First-principles data

Task: estimate the PET-OMat-S (machine-learned potential) result for Ca6AlGaO2 (Fm-3m, #225).
Answer: cell volume per atom 22.5 Å³/atom

Task: estimate the rVV10 result for CAtN (R3m, #160).
Answer: cell volume per atom 26.3 Å³/atom

Task: estimate the r2SCAN+D3(BJ)-ATM result for GeH3Cl (Cmc2_1, #36).
Answer: cell volume per atom 16.0 Å³/atom

Q: What does r2SCAN+D3(BJ) give for MoH3F3 (R3m, #160) (under 4 GPa)?
A: The cell volume per atom is 7.9 Å³/atom.

Q: What does DFT-HSE06 give for NaMg2AlSeS3 (Cm, #8) (+2% biaxial strain parallel to (010))?
A: The cell volume per atom is 24.0 Å³/atom.

Task: estimate the SevenNet-0 (machine-learned potential) result for SrCuSe2 (P4/mmm).
Answer: cell volume per atom 25.5 Å³/atom

Q: What does DFT-HSE06 give for Sr3Al3Si2SbO14 (P321, #150) (+0.75% biaxial strain parallel to (0001))?
A: The cell volume per atom is 12.9 Å³/atom.

Task: estimate the MS2 result for PbSb2O6 (P-31m).
Answer: cell volume per atom 14.6 Å³/atom
In experiments on it, the volume is 14.49 Å³/atom (diffraction).

Q: What does DFT-PBEsol give for ZnH12TeO9 (R3, #146)?
A: The cell volume per atom is 8.5 Å³/atom.

Q: What does DFT-HSE06 give for Sr3Pt (P6_322, #182)?
A: The cell volume per atom is 43.0 Å³/atom.

Q: What does rev-vdW-DF2 give for Fe3Pd (P2/m, #10)?
A: The cell volume per atom is 12.6 Å³/atom.
When Fe3Pd (Pm-3m) is measured, the volume is 13.91 Å³/atom (diffraction).

Q: What does SevenNet-0 (machine-learned potential) give for NbCo8 (I4/mmm)?
A: The cell volume per atom is 11.4 Å³/atom.

Task: estimate the DFT-r2SCAN result for SrRu2Ga5 (Immm, #71).
Answer: cell volume per atom 18.6 Å³/atom

Q: What does MACE-MPA-0 (machine-learned potential) give for Ta4NbC4 (I4/m)?
A: The cell volume per atom is 12.2 Å³/atom.

Q: What does DFT-r2SCAN give for MgPt5Al4 (P4/mmm)?
A: The cell volume per atom is 14.7 Å³/atom.

Q: What does DFT-PBEsol give for Ca2CdSeO6 (Fm-3m, #225)?
A: The cell volume per atom is 12.2 Å³/atom.

Task: estimate the DFT-PBEsol result for LiOsF6 (R-3, #148) (remark: doubtful: two programs disagree under PBEsol).
Answer: cell volume per atom 13.5 Å³/atom

Task: estimate the MACE-MPA-0+D3(BJ) (machine-learned potential) result for Cd4AsSe2I (Ama2).
Answer: cell volume per atom 31.1 Å³/atom

Q: What does PET-MAD-S 1.6 (machine-learned potential) give for Mo3Ru3Ga2 (R3m, #160) (+1% biaxial strain parallel to (0001))?
A: The cell volume per atom is 14.6 Å³/atom.

Q: What does DFT-PBEsol give for A15 V3Pt (under 3 GPa)?
A: The cell volume per atom is 13.3 Å³/atom.
In the lab, V3Pt (Pm-3n) at ambient pressure shows a volume of 13.95 Å³/atom (diffraction).

Q: What does DFT (LDA) give for VSi (P2_13, #198)?
A: The cell volume per atom is 12.7 Å³/atom.

Task: estimate the DFT-r2SCAN result for CoPd5 (Cmmm) (at 2.5 GPa).
Answer: cell volume per atom 14.3 Å³/atom

Q: What does HSE06+D3 give for AsS (C2/c, #15) (under 6 GPa)?
A: The cell volume per atom is 20.2 Å³/atom.
In experiments on AsS (C2/c) at ambient pressure, the volume is 25.21 Å³/atom (diffraction).

Task: estimate the PET-OMat-S (machine-learned potential) result for Y2Pt2In (Immm, #71).
Answer: cell volume per atom 22.3 Å³/atom

Task: estimate the DFT-r2SCAN result for Ga3AlN4 (P3m1) (-1.6% uniaxial strain along [0001]).
Answer: cell volume per atom 11.1 Å³/atom

Task: estimate the DFT-PBEsol result for AgTePSe (R3m, #160).
Answer: cell volume per atom 26.8 Å³/atom

Q: What does DFT-r2SCAN give for Ca4Ti3O10 (I4/mmm, #139)?
A: The cell volume per atom is 11.9 Å³/atom.

Task: estimate the SevenNet-l3i5 (machine-learned potential) result for BaCuO2 (Cmmm, #65).
Answer: cell volume per atom 15.9 Å³/atom

Task: estimate the DFT-PBEsol result for PdNi6Ge4 (P3m1, #156).
Answer: cell volume per atom 12.7 Å³/atom

Task: estimate the EAM (force field) result for W5Mo4 (I4/mmm, #139) (+3% strain applied along the [110] axis).
Answer: cell volume per atom 16.0 Å³/atom

Q: What does r2SCAN+rVV10 give for NbSn2S3Se3 (R3) (at 2 GPa)?
A: The cell volume per atom is 23.1 Å³/atom.

Q: What does MACE-MPA-0+D3(BJ) (machine-learned potential) give for ZrTi2GeO8 (Cm)?
A: The cell volume per atom is 12.1 Å³/atom.